Calculated properties

PBEsol predicts that a freestanding sheet of Ge₂SbScSe₅ (both in-plane lattice constants changed by +1%) has an E_strained − E_unstrained of 1.413 meV/atom and an average in-plane stress σ_2D (+ tensile, − compressive) of 1.673 N/m. PBE+D3(BJ) gives hexagonal MoSSe in P6₃mc (+2.25% biaxial strain in (0001), no Poisson relaxation) a lowest zone-center optical phonon frequency (negative if imaginary) of 28.85 cm⁻¹. PET-OMAD-S (machine-learned potential) gives monoclinic AlScY₂N₄ in P2/m a volume per atom of 12.1 Å³ per atom. r2SCAN+D4+SOC predicts that a freestanding sheet of InSe has a calculated band gap of 2.00 eV. PBEsol predicts that orthorhombic Ir₂MoZrSi₂ in Pmc2₁ (P = 8 GPa) has a DOS within ~0.4 eV of E_F of 0.478 states/eV per atom. PBE predicts that tetragonal LaSi₂NbO₈ in I4̄m2 (+0.8% equibiaxial strain in (100)) has an orientationally averaged effective hole mass (harmonic average) of 1.226 m_e. Measurements on HfO2 (monoclinic, P21/c) at ambient pressure find a smallest direct gap of 5.61 eV (powder, 300 K, diffuse reflectance). revPBE predicts that tetragonal HfO₂ in P4₂/nmc (P = 9 GPa) has a calculated direct gap E_g,dir of 4.895 eV. MACE-MPA-0 (machine-learned potential) predicts that orthorhombic LiC in Immm (+1.5% equibiaxial strain in (001)) has an E_strained − E_unstrained of 2.348 meV/atom and a direction-averaged in-plane stress σ_ip (positive for tension) of 2.071 GPa. PBEsol gives Na2O in Fm-3m a lowest zone-center optical phonon frequency (negative if imaginary) of 238.3 cm⁻¹, an average ε_∞ of 3.238, a directionally averaged long-wavelength refractive index of 1.799 and a refractive index difference n_e − n_o of 0.000. bond-order (force field) gives orthorhombic Zn₂CdTe₃ in C222₁ a Hill-averaged shear modulus G_H of 20.50 GPa, a VRH Young's modulus of 53.82 GPa, an isotropic Poisson ratio (VRH) of 0.313, a longitudinal wave velocity of the polycrystalline aggregate of 3.577 km/s, a transverse acoustic velocity v_T in polycrystalline form of 1.868 km/s and a Debye temperature from elastic constants of 201.4 K. In the lab, unstrained ZnSe (wurtzite, P63mc) shows a band gap of 2.8 eV (300 K, direct). GW (G0W0 from PBE) gives hexagonal ZnSe in P6₃mc (lattice parameters set to ZnS values) a calculated direct gap E_g,dir of 3.197 eV. PBEsol predicts that trigonal Zn₂Hg₂SeSTe₂ in P3m1 (uniaxially strained by +1.5% along [0001]) has a cell length a of 4.250 Å, a c of 14.16 Å, a density ρ of 6.735 g/cm³, a mean nearest-neighbour distance of 2.508 Å, a shortest Se–X distance (X in the first shell) of 2.448 Å and a maximum first-shell bond length around selenium of 2.665 Å.